compound  symmetry  system  measured  theory  remark  result
ordered In0.75Al0.25P0.25As0.75  P3m1  neutral missing indium atom (v(In)) (site 1 of 3), 32-atom host supercell  -  DFT (PBEsol)  doubtful: the moment doesn't fit the electron count, so bands are partly filled on this k-mesh  total spin magnetic moment of the cell 0.898 μ_B; largest on-site spin moment 0.199 μ_B
B1 scandium nitride  -  (001) face, d_slab = 17.9 Å  -  PW91  doubtful: it includes the strain energy of another functional's geometry  surface energy 1.24 J/m²
ordered W0.5Mo0.5  Cmmm  (010) face, d_slab = 11.2 Å  -  DFT (PBEsol)  -  workfunction 4.42 eV
Pt4SiGe3  Pm  -  -  DFT (PBEsol)  -  mean bond length at the Si site for 8-fold coordination 2.639 Å; mean bond length at the Ge site for 8-fold coordination 2.680 Å
2H-tungsten disulfide  P63/mmc  2D sheet, 1 layer thick  WS2 (R3m): electron affinity = 3.62 eV (film, 1 layer, inverse photoemission with UPS)  rev-vdW-DF2  -  CBM depth below vacuum 4.04 eV
ordered Ga0.5Al0.5As  P3m1  substitutional titanium on the gallium site (Ti(Ga)) (site 3 of 3), substituted fraction x = 1/9  -  DFT-LDA  -  computed occupied-unoccupied gap 0.000 eV
CoNiSi2  Pmc21  (010) face, d_slab = 17.2 Å  -  DFT (PBE)  -  computed E_gap 0.00 eV
HfTiVN3  Imm2  -  -  optB88-vdW  -  DOS within ~0.2 eV of EF 0.516 states/eV per atom; near-EF spin polarization 16.00 %; largest on-site spin moment 1.141 μ_B
BaPbSn2F8  C2/m  2D sheet, 2 ML  -  rev-vdW-DF2  -  mean NN distance 2.278 Å; thickness between the outermost atoms 13.19 Å; average interlayer spacing 6.941 Å
PdNiGaAs  Pmn21  (010) surface, 5.6 Å film  -  r2SCAN meta-GGA  -  workfunction 5.06 eV
ordered Ge0.125Si0.875  Cmm2  -  -  HSE06@PBE  -  computed E_gap 0.68 eV
ThNi  -  thin (100)-oriented layer, ~14 Å thick, outermost Th replaced by La  -  DFT (PBEsol)  -  workfunction 2.34 eV
ordered Ta0.5Nb0.5C  P4/mmm  -  -  DFT (PBEsol)  -  volume 11.0 Å^3/atom
TaW2N3  P-6m2  (11-20) face, d_slab = 4.4 Å  -  DFT (PBE)  -  surface energy 2.20 J/m²
Li2SbNbO6  R3  -  -  DFT (PBEsol)  -  a 5.137 Å; cell parameter along the c axis 13.69 Å
ordered Sn0.1Ge0.6Si0.3  R3m  neutral interstitial oxygen (O(i)), 30-atom host supercell  -  DFT (PBE)  doubtful: it relaxed to a cell whose proportions differ from the given one's by over 8%  DOS within ~0.4 eV of EF 0.065 states/eV per atom
η-MgZn2  -  substitutional gold on the magnesium site (Au(Mg)), substituted fraction x = 1/12  -  DFT (PBEsol)  -  a 5.114 Å; cell parameter along the c axis 8.339 Å; mean distance between the dopant and its 16 nearest neighbours 3.008 Å; change in average atomic volume -0.863 %
ordered Hf0.5Zr0.25Ti0.25O2  Pm  neutral interstitial lithium (Li(i)), 24-atom host supercell  -  DFT (PBE)  doubtful  total spin magnetic moment of the cell 1 μ_B; largest on-site spin moment 0.425 μ_B
Ga6As2PSb3  P31m  -  -  r2SCAN meta-GGA  -  volume 25.3 Å^3/atom
Ti2CN  P-3m1  (11-20) surface, 9.0 Å film  -  revPBE  -  computed E_gap 0.00 eV
CrFeTe2  P-3m1  (11-20) face, d_slab = 6.0 Å  -  SevenNet-0 (machine-learned potential)  -  surface energy 0.51 J/m²
Cd2ZnSSe2  Cm  Cu substituting for Zn (next to 1 S and 3 Se), 16.7% Cu  -  HSE06 hybrid DFT  -  computed widest band gap in the vicinity of the Fermi level 0.996 eV; total spin magnetic moment of the cell 1 μ_B; largest on-site spin moment 0.389 μ_B
MoSSe  P-3m1  2D sheet, 1 layer thick  -  vdW-DF-cx  doubtful  ionisation energy 5.98 eV
AgSe3  Im-3m  -  -  WC  doubtful: it includes the strain energy of another functional's geometry  E_f 0.00 eV atom⁻¹